{"formula": "B4Ga11InO24", "sg": "Pm", "xc": "r2SCAN", "average electron effective mass [m_0]": 0.34}
{"formula": "I3OW", "sg": "Immm", "xc": "r2SCAN+rVV10", "net magnetization [μB per atom]": 0.00}
{"formula": "GaPt3", "sg": "P4/mbm", "xc": "r2SCAN", "formation energy [eV/atom]": -0.48, "expt.": "GaPt3 (Pm-3m): formation enthalpy -165 kJ/mol (powder, direct synthesis calorimetry at 1373 K)"}
{"formula": "As2Ni2Tb", "sg": "P4/nmm", "xc": "PBEsol, quasi-harmonic to first order", "α_L (directional mean, 300 K, PBEsol) [10⁻⁶/K]": 12.5, "mean linear CTE (300–1000 K, PBEsol) [10⁻⁶/K]": 13.1, "average Grüneisen parameter at 300 K (PBEsol)": 2.03, "PBEsol thermal pressure coefficient at 300 K [MPa/K]": 5.14}